{"compound": "B2 AuZn", "space_group": "Pm-3m", "system": "at 5 GPa", "method": "DFT (PBEsol)", "average volume per atom [Å3/atom]": 14.8, "experiment": "AuZn (Pm-3m) at ambient pressure: volume = 15.48 Å³/atom (diffraction)"}
{"compound": "rock-salt SeY", "method": "PET-OMAD-S (machine-learned potential)", "average volume per atom [Å3/atom]": 23.0, "experiment": "volume = 23.19 Å³/atom (diffraction)"}